PBE0 gives austenitic Ni₂MnGa a ΔH_f of -0.5 eV per atom. In the lab, it shows a formation enthalpy of -119 kJ/mol (give or take 0.04, by high-temperature direct reaction calorimetry).